DFT results

Task: estimate the AM05 result for a two-dimensional crystal of Zr<sub>3</sub>Cl<sub>4</sub>F<sub>2</sub> (remark: doubtful).
Answer: mean electron effective mass 0.93 electron masses

Task: estimate the SevenNet-l3i5 (machine-learned potential) result for tausonite (TiSrO<sub>3</sub>) (+2.4% biaxial strain parallel to (001)).
Answer: volume 13 Å³ per atom
When unstrained TiSrO3 (Pm-3m) is measured, the volume is 11.85 Å³/atom (diffraction).

Q: What does DFT (PBEsol) give for ScVSi2 (Pmc21)?
A: The volume is 15 Å³ per atom.

Task: estimate the DFT (PBE) result for NbZrCN (#99).
Answer: lattice constant a 3.220 Å, lattice constant c 18.18 Å, density 7.407 g/cm³, mean distance to the nearest neighbour 2.248 Å, shortest distance from Nb to its first shell of neighbours 2.203 Å and longest distance from Nb to its first shell of neighbours 2.333 Å